With r2SCAN+SOC, we obtain for ScPtNiCu in Pmmm an electronic density of states near the Fermi level (within about 0.2 eV) of 0.216 states/eV per atom and a mean carrier speed at the Fermi energy of 3.994 10⁵ m/s.
Calculations on Na2LiAg2AuC6 in C2 with r2SCAN+D4 (remark: doubtful) yield an effective mass of electrons of 0.37 m_e.
With DFT-HSE06, we obtain for TiRuGe in P-62m (remark: doubtful: it includes the strain energy of another functional's geometry) a formation energy per atom of -0.76 eV per atom.
Calculations on V2CN in Amm2 (in the Ta2CN lattice) with DFT (LDA) yield an electronic density of states near the Fermi level (within about 0.4 eV) of 0.631 states/eV per atom.
Calculations on FrInSe2 in R-3m with DFT-HSE06 yield an effective mass of electrons of 0.14 m_e.
With DFT-r2SCAN, we obtain for cubic zirconium(III) nitride (-3% [111] uniaxial strain) a ρ_ab (phonon-limited, 300 K) of 13.95 μΩ-cm, a phonon-induced electrical resistivity in the c direction at room temperature of 13.54 μΩ-cm, an electron-phonon coupling strength λ of 0.803 and an electronic mean free path at room temperature of 5.153 nm. In experiments on unstrained ZrN (Fm-3m), the electron–phonon coupling constant is 0.67. In experiments on unstrained ZrN (NaCl type, Fm-3m), the resistivity is 13.6 μΩ cm (298 K). In experiments on unstrained ZrN (fcc, Fm-3m), the resistivity is 21 μΩ cm.
With DFT-PBEsol, we obtain for VRuO4 in Cmmm (on the lattice of TaRuO4) a net spin moment of 0.05 μ_B/atom.
Calculations on NiPt5Fe2 in I4/mmm ((001)-plane biaxial strain: -3.6%) with MACE-MPA-0 (machine-learned potential) yield a lowest zone-center optical phonon frequency (negative if imaginary) of 58.29 1/cm.
Calculations on In2GeS in I-42d with DFT-r2SCAN yield an effective mass of electrons of 0.03 m_e.
Calculations on HfSnSe3Te in P3m1 with DFT (LDA) yield a volume of 25.2 Å^3/atom.
With DFT-PBEsol, we obtain for Nb8V in I4/mmm an electronic density of states near the Fermi level (within about 0.2 eV) of 1.484 states/eV per atom, a Voigt–Reuss–Hill shear modulus of 30.06 GPa, a Young's modulus (Voigt–Reuss–Hill average) of 85.46 GPa, a stiffness matrix element C11 of 262.6 GPa, a stiffness matrix element C12 of 142.2 GPa and a stiffness matrix element C13 of 139.9 GPa.
With r2SCAN+rVV10, we obtain for HfMoS4 in R3m (remark: doubtful: it includes the strain energy of another functional's geometry) a formation energy per atom of -1.27 eV per atom.
With DFT-r2SCAN, we obtain for GeSnS2Se2 in Pm (on the lattice of HfSnS2Se2) a calculated bandgap of 0.70 eV.
With DFT-PBEsol, we obtain for Zn2SiO4 (zinc orthosilicate) in I-42m a volume of 12.3 Å^3/atom. When Zn2SiO4 (R-3) is measured, the volume is 12.52 Å³/atom (diffraction).
Calculations on RbAu3Si in R3m ((11-20)-plane biaxial strain: +1%) with PET-OMat-S (machine-learned potential) (remark: without LO-TO splitting) yield a top zone-centre optical mode of 266 1/cm.
Calculations on MgHg2ZnTe4 in P3m1 (+2.25% shear strain between [11-20] and [0001]) with PET-OMat-S (machine-learned potential) (remark: without LO-TO splitting) yield a top zone-centre optical mode of 248 1/cm.
Calculations on CaZrP2 in R-3m with DFT-PBEsol yield a stiffness matrix element C13 of 58.88 GPa, a stiffness matrix element C33 of 142.9 GPa, a stiffness matrix element C44 of 72.29 GPa, a Poisson's ratio from the Hill-averaged bulk and shear moduli of 0.236, a longitudinal wave speed c_L in a polycrystal of 6.421 km/s and a polycrystalline shear wave velocity of 3.775 km/s.
With DFT-PBEsol, we obtain for MnInGaTe4 in I-4 (remark: not the ground state) a volume of 31.5 Å^3/atom.
With DFT (LDA), we obtain for Sr2MgTeO6 in C2/m a calculated minimum direct band gap of 2.777 eV.
Calculations on BaIr2Cu in Cm with DFT-HSE06 yield an electronic density of states near the Fermi level (within about 0.4 eV) of 0.644 states/eV per atom.
With DFT-PBEsol, we obtain for Nb3TiMo4 in P4/mmm a lowest zone-center optical phonon frequency (negative if imaginary) of 57.74 1/cm.
With rVV10, we obtain for rock-salt vanadium(IV) carbide in Fm-3m (remark: without LO-TO splitting) a top zone-centre optical mode of 517 1/cm.
With PET-OMAD-S (machine-learned potential), we obtain for Ga4BSb5 in Imm2 a volume of 26.0 Å^3/atom.
Calculations on Sn2Si7Ge in Cm with PET-OMAD-S (machine-learned potential) yield a longitudinal wave speed c_L in a polycrystal of 5.747 km/s, a polycrystalline shear wave velocity of 3.192 km/s and a Debye temperature derived from elastic moduli of 373.5 K.
With LAK, we obtain for HfTaAg in P4/nmm a volume of 19.9 Å^3/atom.
With DFT-HSE06, we obtain for Hf2S2SeTe in P3m1 (remark: doubtful: it includes the strain energy of another functional's geometry) a formation energy per atom of -1.48 eV per atom.
With HSE06+D3, we obtain for 1T-platinum disulphide (sheared by +2.25% between the [1-100] and [0001] axes) a calculated minimum direct band gap of 1.675 eV, a strain energy per atom of 0.527 meV/atom and a shearing stress of 0.408 GPa.
With DFT-r2SCAN, we obtain for Mg6NiPtPd4 in I4/mmm (+1.6% [001] uniaxial strain) a cell length a of 4.233 angstrom, a c-axis lattice parameter of 20.61 angstrom, a ρ_calc of 7.422 g/cc, a mean nearest-neighbour (NN) spacing of 2.715 angstrom, a min. Pt–1NN distance of 2.694 angstrom and a longest Pt bond length in the first coordination shell of 2.993 angstrom.
With DFT-PBEsol, we obtain for MgCo4Te2Se3 in P1 a volume of 18.3 Å^3/atom.
With DFT-PBEsol, we obtain for LaLuO3 in Pnma (-2% uniaxial strain along [100]) (remark: without LO-TO splitting) a top zone-centre optical mode of 638 1/cm.
With DFT-r2SCAN, we obtain for HfRh2Ga in I4/mmm (remark: doubtful) an intraband plasma energy for polarisation parallel to the basal plane of 1.960 eV.
With DFT-r2SCAN, we obtain for ZrHf2Ru in P4mm a ρ_calc of 11.56 g/cc, a mean nearest-neighbour (NN) spacing of 2.881 angstrom, a cell length a of 3.259 angstrom, a c-axis lattice parameter of 7.428 angstrom and a mean bond length between the Hf site and its 14 nearest neighbours of 3.197 angstrom.